First-principles data

r²SCAN run on lanthanum osmium germanide LaOsGe3 (I4mm, #107) finished: phonon resistivity ρph perpendicular to c at T = 300 K = 41.64 uOhm cm, phonon-limited resistivity along the c axis at 300 K = 23.39 uOhm cm, λep = 0.393, mean free path le of conduction electrons at 300 K = 6.529 nm
SevenNet-0 (machine-learned potential) run on Y-Ag compound Y5Ag (P4/mmm, #123) finished: Voigt–Reuss–Hill shear modulus = 7.78 GPa, polycrystalline Young's modulus (Hill) = 22.17 GPa, elastic modulus C11 = 62.42 GPa, elastic modulus C12 = 45.39 GPa, elastic modulus C13 = 41.02 GPa, elastic modulus C33 = 60.74 GPa
BEEF-vdW run on Ge3Pb3C2 (R3m, #160) finished: electronic DOS in a window of about ±0.2 eV centered on the Fermi energy = 0.266 states/eV per atom
HSE06 run on calcium oxide CaO2 (Immm, #71) finished: calculated VBM–CBM gap = 4.06 eV
HSE06 run on AgCuHgSiTe4 (I-4, #82) finished: average electron effective mass = 0.08 m₀
r²SCAN run on Ti3C2 (P-3m1) finished: c-axis resistivity–mean free path product = 28.56 10⁻¹⁶ Ω m²
PET-OMat-S (machine-learned potential) run on zircon-type ScVO4 finished: volume per atom = 12.2 Å^3/atom [measured: volume = 11.72 Å³/atom (diffraction)]
optB88-vdW run on lithium gold fluoride LiAuF4 (I4/mcm, #140) (remark: doubtful) finished: harmonic average of the effective mass of holes over crystal directions = 2.037 m₀